First-principles data

With PBEsol, we obtain for Ba4ZrTaRu2O12 (R-3m) a volume of 14.0 Å³/atom.
With WC, we obtain for La₂Sb (I4/mmm) a volume of 32.0 Å³/atom. When it is measured, the volume is 32.32 Å³/atom (diffraction).
Calculations on Zr4NiPtGe2Si2 (Cm) with PET-OMat-S (machine-learned potential) yield a volume of 17.1 Å³/atom.
Calculations on Al₂Cr₂V₃ (R-3m) with MACE-MPA-0 (machine-learned potential) yield a volume of 13.5 Å³/atom.
Calculations on BiIn₅Au₆ (R32) with PBEsol yield a volume of 22.4 Å³/atom.
With SCAN+rVV10, we obtain for ordered CdAl₀.₅In₁.₅O₄ (R-3m) a volume of 12.9 Å³/atom.
With vdW-DF3-opt1, we obtain for ordered In₀.₇₅Ga₀.₂₅N (I-42m) a volume of 14.4 Å³/atom.
With PET-OMat-S (machine-learned potential), we obtain for ordered PbS₀.₂Se₀.₈ (I4/m) a volume of 29.4 Å³/atom.
Calculations on Al₄InCd₃Sc₄Ag₄ (Immm) with r2SCAN yield a volume of 19.2 Å³/atom.
Calculations on B1 magnesium telluride with PBEsol yield a volume of 25.7 Å³/atom. Experimentally, MgTe (P63mc) has a volume of 32.42 Å³/atom (diffraction).
With PET-OMat-S (machine-learned potential), we obtain for ordered CaPb₂Se₁.₅S₁.₅ (Pmmm) a volume of 27.6 Å³/atom.
With PET-OMat-S (machine-learned potential), we obtain for Cs2ZnSnTeSe3 (Cm) a volume of 35.9 Å³/atom.
Calculations on La₄Mg₅Ca (P4/mmm) with r2SCAN+D3(BJ) yield a volume of 30.8 Å³/atom.
With SevenNet-l3i5 (machine-learned potential), we obtain for Ni₉Zr₂Y (R-3m) a volume of 13.8 Å³/atom.
Calculations on RuKOCl₄ (C2/m) with rev-vdW-DF2 (remark: doubtful: it relaxed to a cell whose proportions differ from the given one's by over 8%) yield a volume of 21.6 Å³/atom.
Calculations on ordered ZnSi₀.₂₅Ge₀.₇₅O₃ (Cm) with MACE-MPA-0 (machine-learned potential) (remark: doubtful: it relaxed to a cell whose proportions differ from the given one's by over 8%) yield a volume of 14.5 Å³/atom.
With r2SCAN, we obtain for Cu₂Ag₅ (C2/m) a volume of 15.6 Å³/atom.
With PET-MAD-S 1.6 (machine-learned potential), we obtain for Sc2Se3 (Fddd) a volume of 24.2 Å³/atom.
With PET-OMAD-S (machine-learned potential), we obtain for SnTi₆Sb₂ (P-62m) a volume of 18.4 Å³/atom.
Calculations on BiPb₂ScO₆ (P2₁/c) with r2SCAN yield a volume of 14.1 Å³/atom.
Calculations on Ru₃Ir₂Cr (Amm2) with r2SCAN yield a volume of 13.5 Å³/atom.
With r2SCAN, we obtain for In₂CrSe₄ (Imma) a volume of 25.4 Å³/atom.
Calculations on Y₂S₃ (diyttrium trisulfide) (Pnma) with PBEsol yield a volume of 20.7 Å³/atom. Experimentally, Y2S3 (P21/m) has a volume of 23.57 Å³/atom (293 K, diffraction).
Calculations on LiLa2NbO6 (P21/c) with r2SCAN yield a volume of 12.9 Å³/atom.